Simulation summary

Crystal; Space group; System; observed; Functional; Calculated bandgap energy [eV]
anatase titanium dioxide; -; -; band gap 3.3 eV (anatase, powder, UV-vis diffuse reflectance); HSE; 3.65
W2MoN3; P3m1; -2% biaxial strain in the (0001) plane; -; r2SCAN+rVV10; 0.00